Computed values

According to revPBE, a sheet of Ta2Pt2S6TeSe has an average DOS within approximately ±0.4 eV of the Fermi level of 0.428 states/eV per atom.
At the DFT-PBEsol level, TiRuO4 (titanium ruthenium oxide) (Cmmm) shows an a of 6.476 angstrom, a unit-cell parameter b of 6.583 angstrom, a unit-cell edge length c of 2.940 angstrom, a ρ_calc of 5.642 g/cm³, an avg. NN distance r_NN of 1.954 angstrom and a minimum distance between any two atoms of 1.940 angstrom.
At the PET-OMat-S (machine-learned potential) level, the (001) surface plane of ZnP2O6 (C2/c) (4.7 Å thick layer) shows an E_surf of 0.77 J m-2.
According to DFT-PBEsol, LiCa3MgB3N6 (R-3m) has a polycrystalline transverse sound velocity of 4.285 km/s and an elastic Debye temperature θ_D of 624.2 K.
According to DFT-PBE, Mn substituting for Ru (next to 1 Ge, 6 Ru and 6 Si) in Ru4GeSi3 (R3) (Mn doping level: 12.5%) (remark: doubtful: the cells may be in different spin or electronic states, so their differences needn't come from the stated change) has an a of 6.709 angstrom, a unit-cell edge length c of 8.361 angstrom, a mean distance between the dopant and its 13 nearest neighbours of 2.703 angstrom and a relative variation of the volume per atom of -0.395 %.
According to PBE+D3(BJ), a two-dimensional crystal of Ga2TeSe (P-3m1) (3 monolayers) (remark: doubtful) has an E_vac − E_VBM of 4.83 eV.
At the rSCAN level, Ge shows an incompressibility of 73 GPa. In the lab, it shows a bulk modulus of 75.2 GPa (single crystal, 298 K, from single-crystal stiffnesses).
At the mBJ level, Y2CdSe4 (I41/amd) shows a calculated largest gap near E_F of 1.553 eV and a calculated gap between the highest occupied and lowest unoccupied levels of 1.553 eV.
At the DFT-r2SCAN level, a neutral Si-on-Ge antisite (site 6 of 6) in SnSi5Ge6 (Pm) (24-atom cell, from the pure elements) shows an energy of formation of 0.01 eV.
At the DFT-HSE06 level, neutral antisite Ni on the Y sublattice in half-Heusler YNiBi (supercell of 24 atoms) shows a total magnetic moment per cell of 3 μB and a max. atomic spin moment m_s of 1.076 μB.
According to DFT-PBEsol, VC (vanadium carbide) (Immm) has an average DOS within approximately ±0.4 eV of the Fermi level of 0.539 states/eV per atom, a free-carrier plasma energy averaged over all directions of 6.266 eV and a mean ρ_0 × λ over crystal directions of 6.289 10⁻¹⁶ Ω m².
According to SevenNet-0 (machine-learned potential), rhombohedral perovskite LaAlO3 has an average volume per atom of 11.1 A^3/atom. When LaAlO3 (R-3c) is measured, the volume is 11.05 Å³/atom (diffraction).
According to HSE06@PBE, InAlO3 (indium aluminum oxide) (R3m) has a calculated minimum direct energy gap of 4.142 eV.
According to DFT-r2SCAN, Na (P6_3/mmc) has an average volume per atom of 37.8 A^3/atom. In the lab, Na (P63/mmc) shows a volume of 37.81 Å³/atom (5 K, diffraction).
At the DFT-HSE06 level, the (11-20) surface plane of Ga2AsSb (P3m1) (8.5 Å thick layer) shows a calculated band gap of 1.67 eV. Measurements on bulk GaAs0.5Sb0.5 (alloy, F-43m) find a band gap of 0.81 eV.
According to PET-OMat-S (machine-learned potential), a neutral H interstitial defect in Hf2Si (hafnium silicide) (I4/mcm) (silicon-rich, 24 atoms/cell) has an energy of formation of -0.63 eV.
According to HSE06@PBE, a thin (100)-oriented layer of GaAlO3 (gallium aluminum oxide) (roughly 12 angstroms thick, using the ordered phase's crystallographic axes, outermost aluminum atoms replaced by indium) has a CBM depth below vacuum of 3.78 eV.
According to DFT-PBEsol, P substituting for Se in LuTlSe2 (R-3m) (25% P) has a calculated gap between the highest occupied and lowest unoccupied levels of 0.000 eV.
At the DFT-PBEsol level, CsAuTe (cesium gold telluride) (Pmma) (-2.4% biaxial strain in the (001) plane) shows an a of 5.781 angstrom, a unit-cell parameter b of 5.259 angstrom and a unit-cell edge length c of 7.389 angstrom. In experiments on CsAuTe (Pmma), a = 6.211, b = 5.327, c = 7.172 Å (diffraction, on the paper's own axes).
At the DFT-r2SCAN level, N substituting for O in BaSrMgTeO6 (F-43m) (N doping level: 16.7%) shows a calculated largest gap near E_F of 0.523 eV and a calculated gap between the highest occupied and lowest unoccupied levels of 0.076 eV.
According to DFT-r2SCAN, a (110) film of WO2 (about 10 Å thick) has an average DOS within approximately ±0.2 eV of the Fermi level of 0.353 states/eV per atom.
At the PW91 level, the (001) surface of W4GaS8 (F-43m) (14.7 Å film) (remark: doubtful: it includes the strain energy of another functional's geometry) shows an E_surf of 0.40 J m-2.
According to DFT-PBE, the (11-20) surface of Mo3CrN4 (P-6m2) (5.6 Å film) (remark: doubtful) has an avg. NN distance r_NN of 2.023 angstrom, a height difference between the highest and lowest nuclei in the film of 4.161 angstrom and a minimum distance between any two atoms of 1.927 angstrom.
According to vdW-DF2, TiSiO4 (I41md) has an average electron effective mass of 2.05 m₀.
According to PET-OMat-S+D3(BJ) (machine-learned potential), a two-dimensional crystal of gamma-GaSe (R3m) (2 monolayers) has a cleavage energy E_cl of 0.30 J m-2.
According to DFT-PBE, W has an average volume per atom of 16.1 A^3/atom. Experimentally, it has a volume of 15.85 Å³/atom (diffraction).
According to DFT-PBE, a neutral Hg-on-Cd antisite (site 4 of 4) in Cd4HgS5 (Cm) (30-atom cell) has a calculated largest gap near E_F of 0.435 eV and a calculated gap between the highest occupied and lowest unoccupied levels of 0.435 eV.
At the PET-OMat-S+D3(BJ) (machine-learned potential) level, MgPb3I8 (magnesium lead iodide) (P2/m) shows an E_form of -1.04 eV per atom.
At the GFN1-xTB (tight binding) level, SnSi5C6 (P3m1) shows a calculated largest gap near E_F of 1.648 eV and a calculated gap between the highest occupied and lowest unoccupied levels of 1.648 eV.
At the HSE06@PBE level, a two-dimensional crystal of Al5GaTe3Se3 (remark: doubtful) shows a CBM depth below vacuum of 3.28 eV.
At the DFT (LDA) level, a neutral Pt vacancy defect in Ir7Pt intermetallic (Cmmm) (iridium-rich, 32 atoms/cell) (remark: doubtful: it includes the strain energy of another functional's geometry) shows an energy of formation of 3.28 eV.
According to DFT-PBEsol, the (100) surface plane of Ag2InGaSe4 (silver indium gallium selenide) (I-4) (6.0 Å thick layer) has an E_vac − E_VBM of 5.50 eV.